Compound	Symmetry	System	measured	Functional	Remark	Result
Cd3Zn3Se2Te4	P3m1, #156	-	-	PET-MAD-S 1.6 (machine-learned potential)	without LO-TO splitting	highest phonon wavenumber at q = 0 (without LO–TO splitting) 220 cm-1
ScGe2SbTe5	P3m1, #156	ε_biax = -0.75% in the (0001) plane	-	r²SCAN	-	electron effective mass m* 0.19 m_0
simple cubic Ge	-	-	-	SCAN	doubtful	average DOS within approximately ±0.2 eV of the Fermi level 0.448 states/eV per atom; mean Fermi velocity ⟨v_F⟩ 14.86 10⁵ m/s
t-HfO2	-	ε_biax = +2% in the (001) plane	-	vdW-DF-cx	-	strain energy per atom 16.05 meV atom⁻¹; mean in-plane stress σ_∥ (positive = tensile) 11.26 GPa
Mg3SeTe2	P3m1, #156	-	-	PET-OMat-S+D3(BJ) (machine-learned potential)	-	C44 9.60 GPa; ν_VRH 0.368; longitudinal wave velocity of the polycrystalline aggregate 3.886 km/s; polycrystalline shear wave velocity 1.776 km/s; Debye temperature from elastic wave velocities 190.7 K
Ti3Nb3Al2C4	P3m1, #156	uniaxial [11-20] strain of -1%	-	PET-MAD-S 1.6 (machine-learned potential)	-	strain energy per atom 1.322 meV atom⁻¹; longitudinal stress in uniaxial tension (+) or compression (−) -3.271 GPa
Hf3ZrO8	P1	-	-	GGA-PBEsol	-	maximum first-shell bond length around zirconium 2.244 Å
CuAlF4	Cmmm, #65	pressurized to 1 GPa	-	GGA-PBEsol	-	computed direct band gap 0.524 eV
Co2PtPd3Ni6	Pmm2, #25	-	-	AM05	-	computed energy gap 0.00 eV
CuMnP	P4/nmm, #129	uniaxial [100] strain of +2.4%	-	MACE-MPA-0 (machine-learned potential)	-	mean atomic volume 11.7 Å3/atom
RbLaO2	R-3m, #166	-	-	GGA-PBEsol	-	electron effective mass m* 0.66 m_0
2H-MoTe2	-	uniaxial [1-100] strain of +3.6%	unstrained MoTe2 (P63/mmc): density 7.7 g/cm³; unstrained MoTe2 (P63/mmc): a = 3.52, c = 13.91 Å (single crystal, 100 K, single-crystal X-ray diffraction)	rVV10	-	a 3.689 Å; c 14.11 Å; density 7.172 g/cc; average nearest-neighbour interatomic distance 2.766 Å; shortest Mo nearest-neighbour distance 2.766 Å; maximum first-shell bond length around molybdenum 2.795 Å
rhombohedral NaNiO2	-	-	NaNiO2 (monoclinic Jahn-Teller distorted layered structure, C2/m): ordered moment 1 μB (powder, for Ni, neutron diffraction)	DFT-LDA	-	average DOS within approximately ±0.2 eV of the Fermi level 0.561 states/eV per atom; mean Fermi velocity ⟨v_F⟩ 1.396 10⁵ m/s; spin polarization ratio near the Fermi energy 99.05 %; highest spin moment of any atom 0.704 μ_B
DyNiSi	Pnma, #62	-	-	GGA-PBE	-	mean atomic volume 17.0 Å3/atom
Mn3TeO6	R-3, #148	uniaxial [11-20] strain of +0.5%	-	GGA-PBEsol	-	highest spin moment of any atom 4.431 μ_B; strain energy per atom 0.093 meV atom⁻¹; longitudinal stress in uniaxial tension (+) or compression (−) 0.577 GPa
Ag3Sn	P-6m2, #187	-	-	DFT-LDA	doubtful	average DOS within approximately ±0.2 eV of the Fermi level 0.298 states/eV per atom; mean Fermi velocity ⟨v_F⟩ 11.08 10⁵ m/s
Ruddlesden-Popper Sr2TiO4	-	ε_biax = +0.75% in the (100) plane	-	PET-MAD-S 1.6+D3(BJ) (machine-learned potential)	-	lowest ω_opt(Γ) (< 0 if imaginary) 119.2 cm-1
ordered Zn0.75Hg0.25Te	P-43m, #215	P-42m atomic arrangement	-	GGA-PBEsol	-	energy relative to the P-43m ordering 0.000 meV atom⁻¹
Hf3Ti2N5	R-3m	-1.5% biaxial strain in the (0001) plane	-	GGA-PBE	-	average DOS within approximately ±0.2 eV of the Fermi level 0.326 states/eV per atom
Ba2TiSnO6	P4/mmm, #123	pressurized to 3 GPa	-	GGA-PBE	doubtful	electron effective mass m* 0.69 m_0
NbWTe4	P-6m2, #187	-	-	optB88-vdW	-	average DOS within approximately ±0.2 eV of the Fermi level 0.573 states/eV per atom
MoH6	Im-3m, #229	-	-	rev-vdW-DF2	doubtful	average DOS within approximately ±0.2 eV of the Fermi level 0.268 states/eV per atom
MnCo	P4/mmm, #123	-	-	GGA-PBEsol	-	mean atomic volume 10.1 Å3/atom
Li3SbO4	P-43m, #215	-	-	GGA-PBE	without LO-TO splitting	highest phonon wavenumber at q = 0 (without LO–TO splitting) 740 cm-1
chalcopyrite LiInS2	-	-	LiInS2 (orthorhombic, Pna21): band gap 3.57 eV	PBE+D3(BJ)	-	computed direct band gap 2.212 eV
ordered W0.5Mo0.5SeTe	P3m1, #156	+1.5% strain along the [11-20] axis, no transverse cell relaxation	-	rev-vdW-DF2	-	hole conductivity effective mass (directional harmonic mean) 1.100 m_0; strain energy per atom 2.293 meV atom⁻¹; longitudinal stress in uniaxial tension (+) or compression (−) 2.183 GPa
ordered Sc0.5Ga0.5N	C2/m, #12	-	-	GGA-PBE	-	mean atomic volume 10.7 Å3/atom
Na	Im-3m	-	-	AM05	-	average DOS within approximately ±0.2 eV of the Fermi level 0.465 states/eV per atom; mean Fermi velocity ⟨v_F⟩ 10.63 10⁵ m/s
HfZr3O8	Pm-3m	-	-	r²SCAN+D3(BJ)	-	computed energy gap 3.89 eV
LiCaN	Pnma, #62	-	-	vdW-DF	-	mean atomic volume 14.9 Å3/atom
MnFeAs	P4/nmm, #129	uniaxial [110] strain of +3%	-	GGA-PBE	-	magnetization M 0.00 μB/atom
ordered Ga0.5Al0.5N	P3m1, #156	+3% strain along the [0001] axis, no transverse cell relaxation	-	revPBE+D3(BJ)	-	computed energy gap 2.66 eV